crystal & symmetry & functional & remark & result & lab value \\
\hline
YAlO3 & Pnma & BLYP & - & lattice constant a 5.436 Å; lattice constant b 7.497 Å; lattice constant c 5.254 Å & a = 5.329, b = 7.37, c = 5.178 Å (single crystal, single-crystal X-ray diffraction, on the paper's own axes) \\
α-potassium nitrate & - & r2SCAN0 & - & lattice constant a 6.268 Å; lattice constant b 5.392 Å; lattice constant c 9.145 Å & a = 5.41 Å (oP20, on the paper's own axes) \\
beta′-Ni₂TiAl & - & BEEF-vdW & - & lattice constant a 5.916 Å & a = 5.85 Å (L2_1 (Heusler)) \\
nickel sulfate & Cmcm, orthorhombic & revPBE+D3 & D3 may have made this false & lattice constant a 5.217 Å; lattice constant b 7.873 Å; lattice constant c 6.302 Å & a = 5.155, b = 7.842, c = 6.338 Å (diffraction, on the paper's own axes) \\
KV4O10 & Cmcm & vdW-DF2 & - & lattice constant a 3.693 Å; lattice constant b 11.722 Å; lattice constant c 19.739 Å & a = 3.678, b = 11.612, c = 18.633 Å (diffraction, on the paper's own axes) \\
CaMn₂O₄ marokite & - & revPBE & - & lattice constant a 3.304 Å; lattice constant b 10.221 Å; lattice constant c 9.755 Å & a = 3.147, b = 9.953, c = 9.672 Å (20 K, diffraction, on the paper's own axes) \\
Sc₅Sn₃ & P6₃/mcm, hexagonal & r2SCAN+rVV10 & - & lattice constant a 8.400 Å; lattice constant c 6.066 Å & a = 8.35, c = 6.055 Å (diffraction) \\
BeAl6O10 & P21/c & HSE06 & - & lattice constant a 8.906 Å; lattice constant b 13.803 Å; lattice constant c 9.540 Å & - \\
γ′-trinickel aluminide & - & revPBE & - & lattice constant a 3.589 Å & a = 3.563 Å (295 K) \\
LaAgSb₂ & P4/nmm, tetragonal & PBE & - & lattice constant a 4.435 Å; lattice constant c 10.945 Å & a = 4.391, c = 10.848 Å (tetragonal ZrCuSi2-type, powder XRD) \\
LaPd2As2 & I4/mmm & RPBE & - & lattice constant a 4.385 Å; lattice constant c 10.615 Å & - \\
β-gallium oxide & C2/m, monoclinic & vdW-DF3-opt2 & - & lattice constant a 12.340 Å; lattice constant b 3.067 Å; lattice constant c 5.846 Å; cell angle β 103.76 degrees & a = 4.982, c = 13.433 Å (298 K, on the paper's own axes) \\
CsGeB3O7 & Pna21 & PBEsol & - & lattice constant a 9.581 Å; lattice constant b 9.837 Å; lattice constant c 7.020 Å & a = 9.542, b = 9.823, c = 7.009 Å (293 K, diffraction, on the paper's own axes) \\
EuIn2As2 & P63/mmc & revPBE+D3 & - & lattice constant a 4.205 Å; lattice constant c 17.629 Å & a = 4.207, c = 17.849 Å (hexagonal, single crystal, 150 K, single-crystal X-ray diffraction) \\
CeRhIn₅ & P4/mmm, tetragonal & BEEF-vdW & - & lattice constant a 4.758 Å; lattice constant c 7.648 Å & a = 4.653, c = 7.538 Å (tetragonal HoCoGa5 type, single crystal, powder x-ray diffraction) \\
Nb2C & Pnma & vdW-DF-cx & - & lattice constant a 10.902 Å; lattice constant b 3.078 Å; lattice constant c 4.952 Å & - \\
alpha-cesium lead chloride & - & vdW-DF3-opt2 & - & lattice constant a 5.636 Å & a = 5.61 Å (cubic perovskite) \\
TmAu3 & Pmmn & B3LYP & - & lattice constant a 5.075 Å; lattice constant b 6.315 Å; lattice constant c 5.115 Å & a = 5.068, b = 6.03, c = 4.93 Å (diffraction, on the paper's own axes) \\
C15 LaPt₂ & - & PBEsol & - & lattice constant a 7.749 Å & a = 7.755 Å (diffraction) \\
Tb3Fe5O12 & Ia-3d & BLYP & - & lattice constant a 12.585 Å & a = 12.436 Å (garnet, 298 K) \\
Ba₃Er₂P₄S₁₆ & Pbcn, orthorhombic & B3LYP & - & lattice constant a 19.751 Å; lattice constant b 10.566 Å; lattice constant c 12.917 Å & a = 19.078, b = 10.241, c = 12.568 Å (293 K, diffraction, on the paper's own axes) \\
Ba₂InSbSe₅ & Cmc2₁, orthorhombic & r²SCAN & - & lattice constant a 4.329 Å; lattice constant b 19.279 Å; lattice constant c 13.290 Å & a = 4.305, b = 18.968, c = 13.034 Å (153 K, X-ray diffraction, on the paper's own axes) \\
lead tetraborate & Pmn2₁, orthorhombic & r2SCAN+D4 & - & lattice constant a 10.825 Å; lattice constant b 4.448 Å; lattice constant c 4.238 Å & a = 10.86, b = 4.463, c = 4.251 Å (293 K, diffraction, on the paper's own axes) \\
B1 sodium fluoride & - & rev-vdW-DF2 & - & lattice constant a 4.650 Å & a = 4.62 Å (298 K) \\